DFT results

HfSc2BaO6 (P4/mmm, No. 123); MACE-MPA-0 (machine-learned potential); mean atomic volume: 13 Å^3/atom
thallium tantalum selenide (I-43m, No. 217); DFT (PBEsol); mean atomic volume: 30 Å^3/atom
Ni3Co3Fe2 (Fmmm, No. 69), -4.5% [010] uniaxial strain; PET-OMat-S (machine-learned potential); mean atomic volume: 11 Å^3/atom
SiGe (Pm, No. 6), -1.6% [010] uniaxial strain; SevenNet-0 (machine-learned potential); mean atomic volume: 22 Å^3/atom
hydrogen chloride (I4mm, No. 107), external pressure of 3 GPa; DFT-LDA; mean atomic volume: 14 Å^3/atom; vs experiment: HCl (Cmc21) at ambient pressure: volume = 19.77 Å³/atom (diffraction)
GeTi3O8 (P312, No. 149), -4.5% [0001] uniaxial strain; GFN1-xTB (tight binding); mean atomic volume: 20 Å^3/atom
CoVB2 (I-4m2, No. 119); SevenNet-l3i5 (machine-learned potential); mean atomic volume: 8 Å^3/atom
TaReSe4 (P-6m2); PBE+D3(BJ); mean atomic volume: 20 Å^3/atom
Ge3Si3N8 (P31c); DFT (r2SCAN); mean atomic volume: 11 Å^3/atom
Ti3NbO8 (P2/m, No. 10); DFT (PBE); mean atomic volume: 11 Å^3/atom
Lu2CuNaO4 (I-4m2, No. 119); MACE-MPA-0 (machine-learned potential); mean atomic volume: 13 Å^3/atom
SnGe3 (P-4m2, No. 115), +1% [110] uniaxial strain; GFN1-xTB (tight binding); mean atomic volume: 26 Å^3/atom
Al4GaInN6 (Cm, No. 8); PET-OMAD-S+D3(BJ) (machine-learned potential); mean atomic volume: 11 Å^3/atom
Na2CuF4 (P21/c), +2% uniaxial strain along [010]; DFT (PBE); mean atomic volume: 13 Å^3/atom; vs experiment: unstrained Na2CuF4 (P21/c): volume = 12.26 Å³/atom (diffraction)
MoW5N6 (P3m1, No. 156); PET-OMAD-S (machine-learned potential); mean atomic volume: 12 Å^3/atom
Rh (P63/mmc); DFT (r2SCAN); mean atomic volume: 14 Å^3/atom; vs experiment: Rh (Fm-3m): volume = 13.75 Å³/atom (diffraction)
beta-Pd3Mg; PET-OMat-S (machine-learned potential); mean atomic volume: 16 Å^3/atom
PdFe2MnB2 (Cmm2, No. 35); PET-OMat-S (machine-learned potential); mean atomic volume: 10 Å^3/atom
Hf3Si3N8 (Imm2, No. 44); DFT (r2SCAN); mean atomic volume: 11 Å^3/atom
zirconium orthosilicate (Pmmm, No. 47), external pressure of 5 GPa; DFT (r2SCAN); mean atomic volume: 10 Å^3/atom; vs experiment: ZrSiO4 (I41/amd) at ambient pressure: volume = 10.86 Å³/atom (diffraction)
MoTaSe2Te2 (P-6m2, No. 187); rev-vdW-DF2; mean atomic volume: 24 Å^3/atom
Sn3GeSi (R3m, No. 160); PET-OMat-S (machine-learned potential); mean atomic volume: 30 Å^3/atom
YSc3InN5 (Cm); DFT (PBEsol); mean atomic volume: 12 Å^3/atom
RuCaN2 (R3m, No. 160); rev-vdW-DF2; mean atomic volume: 14 Å^3/atom